Computed values

D019 Fe3Ga (P63/mmc, no. 194), parallel spins / TM / volume per atom: 11.7 A^3/atom [experiment: Fe3Ga (Pm-3m): volume 12.45 Å³/atom (diffraction)]
HfRh5 (Cmmm), -1.5% biaxial strain in the (100) plane / PET-OMAD-S (machine-learned potential) / volume per atom: 14.1 A^3/atom